Computed values

rev-vdW-DF2 run on O1-CoO2 finished: lowest zone-center optical phonon frequency (negative if imaginary) = 459.4 cm⁻¹
EAM (force field) run on PdAu [R-3m, rhombohedral], -1% (0001) biaxial strain finished: volume = 16 Å^3/atom
LDA run on MoOS [F-43m, cubic], +3.6% shear deformation between [001] and [110] finished: computed E_gap = 0.0 eV
rev-vdW-DF2 run on Mn2SbCl [P4mm, tetragonal] finished: ρ = 4.952 g cm⁻³, average distance from each atom to its closest neighbor = 2.481 Å, unit cell dimension a = 3.933 Å, length of lattice vector c = 5.791 Å, Sb-site bond length averaged over the 4 nearest neighbours = 2.649 Å
PET-OMat-S (machine-learned potential) run on Ta6AsP5 [P-62m, hexagonal] finished: volume = 16 Å^3/atom
r²SCAN run on V2MoS6 [P42/mnm, tetragonal], at 5 gigapascals finished: volume change = -3.909 %
MACE-MPA-0 (machine-learned potential) run on FeNiBi2 [Cmmm, orthorhombic], +2.4% [100] uniaxial strain finished: volume = 20 Å^3/atom
r²SCAN run on Zr3Nb3SnSb [R3] finished: electronic density of states near the Fermi level (within about 0.2 eV) = 1.232 states/eV per atom
PET-OMat-S (machine-learned potential) run on PtPdNi2Si4 [Pm, monoclinic], -0.8% (001) biaxial strain finished: strain energy = 1.221 meV/atom, ⟨σ∥⟩ (tension positive) = -1.828 GPa
GGA-PBEsol run on cubic perovskite CsCaF3 finished: incompressibility = 54 GPa; vs expt.: bulk modulus 50.9 GPa (from measured elastic constants)
LDA run on vacancy-ordered double perovskite Rb2SeBr6 [Fm-3m, cubic] (remark: doubtful: it includes the strain energy of another functional's geometry) finished: heat of formation = -1.2 eV per atom
GGA-PBEsol run on HfMoN [Pmn21, orthorhombic] finished: total density of states (TDOS) at EF = 0.531 states/eV per atom